| Crystal | Symmetry | Method | Volume per atom [Å^3/atom] | experiment |
|---|---|---|---|---|
| ordered Hg2AsBr0.5Cl0.5 | Pmma | r2SCAN+D4 | 29.5 | - |
| NaRhO2 | P63mc | r2SCAN | 10.9 | NaRhO2 (R-3m): volume = 10.75 Å³/atom (diffraction) |